r2SCAN predicts that monoclinic vanadium(V) oxide (space group C2/m, monoclinic) has an atomic volume of 13 Å^3/atom. Experiment gives it a volume of 12.42 Å³/atom (diffraction).
r2SCAN+rVV10 predicts that tetragonal Ta₃NiSe (space group P4/nmm, tetragonal) has a density of 13.25 g cm⁻³, a cohesive energy of the solid of 6.90 eV atom⁻¹ and a density of states at the Fermi level of 0.474 per eV per atom.